Simulation summary

tetragonal BiAl2Se4 [P4/nnc, tetragonal]
functional: HSE06 hybrid DFT
calculated smallest direct gap: 3.06 eV
calculated E$_{g}$^SOC: 2.13 eV

Li$_{18}$Cd$_{11}$Sn$_{9}$SbHS$_{39}$ [P1]
functional: HSE06 hybrid DFT
calculated smallest direct gap: 2.69 eV
calculated E$_{g}$^SOC: 2.68 eV

CsMgBeClF$_{4}$ [F-43m]
functional: HSE06 hybrid DFT
calculated smallest direct gap: 6.63 eV
calculated density: 3.56 g/cm³
decomposition energy ΔE$_{d}$ (compound minus competing phases): 98 meV per atom

RbLa$_{4}$Sb$_{2}$AsTe$_{2}$ [R3m]
functional: HSE06 hybrid DFT
calculated smallest direct gap: 0.99 eV
calculated E$_{g}$^SOC: 0.15 eV

InGa$_{2}$Sb$_{3}$ [Cc]
functional: HSE06 hybrid DFT
calculated smallest direct gap: 0.65 eV
calculated E$_{g}$^SOC: 0.40 eV

AgCuSb2S4 [C2/c]
functional: HSE06 hybrid DFT
calculated smallest direct gap: 2.27 eV

tetragonal TlReO$_{4}$
functional: HSE06 hybrid DFT
calculated smallest direct gap: 4.12 eV
calculated E$_{g}$^SOC: 3.98 eV

inverse spinel MgGa2O4 [Imma]
functional: HSE06 hybrid DFT
calculated smallest direct gap: 4.55 eV
calculated E$_{g}$^SOC: 4.55 eV
calculated density: 5.35 g/cm³
decomposition energy ΔE$_{d}$ (compound minus competing phases): 6 meV per atom
measured: MgGa2O4 (spinel, Fd-3m): density 5.298 g/cm³ (X-ray density)

TlBO$_{2}$ [Pnma]
functional: HSE06 hybrid DFT
calculated smallest direct gap: 3.88 eV

Cu$_{2}$HgSnTeSe$_{3}$ [Cm]
functional: HSE06 hybrid DFT
calculated smallest direct gap: 0.29 eV
calculated E$_{g}$^SOC: 0.19 eV

spinel ZnIn$_{2}$O$_{4}$ [Fd-3m]
functional: HSE06 hybrid DFT
calculated smallest direct gap: 2.97 eV

Hg$_{3}$Ti$_{5}$Br$_{4}$Cl$_{6}$ [Cm]
functional: HSE06 hybrid DFT
calculated smallest direct gap: 1.17 eV
calculated E$_{g}$^SOC: 1.09 eV

Rb2BaTa2O7 [I4/mmm]
functional: HSE06 hybrid DFT
calculated smallest direct gap: 3.94 eV
calculated E$_{g}$^SOC: 3.58 eV

GeS [I4$_{1}$/acd]
functional: HSE06 hybrid DFT
calculated smallest direct gap: 1.70 eV
measured: GeS (Pnma): smallest direct gap 1.7 eV (single crystal, 20 K, photoreflectance)

In$_{4}$GaAs$_{5}$ [I-4]
functional: HSEsol
calculated smallest direct gap: 0.57 eV
calculated E$_{g}$^SOC: 0.44 eV
calculated density: 5.67 g/cm³
decomposition energy ΔE$_{d}$ (compound minus competing phases): 6 meV per atom
measured: Ga0.2In0.8As (alloy, F-43m): band gap 0.51 eV (film, 300 K, direct; epitaxial single crystal on (100) GaAs, n = 1e17-1e18 cm-3, electroreflectance); In0.8Ga0.2As (alloy, zinc blende, F-43m): band gap 0.56 eV (film, 77 K, photoluminescence)

InSbS$_{3}$ [Pnma]
functional: HSE06+D3
calculated smallest direct gap: 2.16 eV
calculated E$_{g}$^SOC: 2.01 eV
calculated density: 4.92 g/cm³
decomposition energy ΔE$_{d}$ (compound minus competing phases): -12 meV per atom

CaPb$_{2}$MgTe$_{2}$O$_{12}$ [P-3]
functional: HSE06 hybrid DFT
calculated smallest direct gap: 3.18 eV
calculated E$_{g}$^SOC: 3.15 eV

Ba$_{4}$W$_{3}$S$_{7}$ [Fm-3m]
functional: r2SCANh
calculated smallest direct gap: 1.60 eV
calculated E$_{g}$^SOC: 1.57 eV
calculated density: 5.98 g/cm³
decomposition energy ΔE$_{d}$ (compound minus competing phases): 176 meV per atom

LiGaO$_{2}$ [Pnma]
functional: HSE06 hybrid DFT
calculated smallest direct gap: 5.62 eV
measured: LiGaO2 (orthorhombic, Pna21): band gap 5.6 eV

SrLaPTe [R3m]
functional: HSE06+D3
calculated smallest direct gap: 1.79 eV
calculated density: 5.24 g/cm³
decomposition energy ΔE$_{d}$ (compound minus competing phases): 90 meV per atom

Y$_{2}$NH$_{3}$ [I-42d]
functional: HSE06 hybrid DFT
calculated smallest direct gap: 2.91 eV
calculated E$_{g}$^SOC: 2.79 eV

ThAl$_{4}$C$_{4}$ [I4]
functional: HSE06 hybrid DFT
calculated smallest direct gap: 0.90 eV
calculated E$_{g}$^SOC: 0.40 eV

Rb$_{5}$Ba$_{3}$WSb$_{3}$O$_{16}$ [P1]
functional: HSE06 hybrid DFT
calculated smallest direct gap: 4.81 eV
calculated E$_{g}$^SOC: 4.81 eV

CaMg$_{3}$Se$_{4}$ [P4/mmm]
functional: HSE06 hybrid DFT
calculated smallest direct gap: 2.66 eV
calculated E$_{g}$^SOC: 2.25 eV